Ni (Fm-3m) | PW91 | volume 10.9 A^3/atom; vs observed: volume = 10.94 Å³/atom (293 K, diffraction)
PrLaNi$_{2}$Ge$_{4}$ (#71) | PBE | cell parameter a 4.314 Å | unit-cell parameter b 8.714 Å | c-axis lattice parameter 16.41 Å
MgAl (Imma) | PBE | volume 19.4 A^3/atom
Mo2Ga3 (P4/m), on the lattice of Ta2Ga3 | PBEsol | electronic density of states near the Fermi level (within about 0.2 eV) 0.844 states/eV per atom
Ca$_{2}$TiTaO$_{6}$ (#123) | MACE-MPA-0 (machine-learned potential) | volume 12.5 A^3/atom
hexagonal diamond Si (P63/mmc) | HSE06 | computed E$_{gap}$ 1.03 eV; vs observed: band gap = 1.2 eV (4-layer polytype, optical transmission)
LaNi$_{2}$Sn$_{2}$ (#139), pressurized to 4 GPa | PBEsol | volume 19.5 A^3/atom
B2 OsSi, under +1.5% shear between [110] and [001] | PBE+SOC (remark: doubtful) | electronic density of states near the Fermi level (within about 0.2 eV) 0.122 states/eV per atom